Benchmark for CsTlF3 (Fm-3m)

Lattice constant a: calculated: LDA 9.325 Å; PBE 9.735 Å; r2SCAN 9.568 Å | measured: 9.545 Å (synchrotron powder XRD)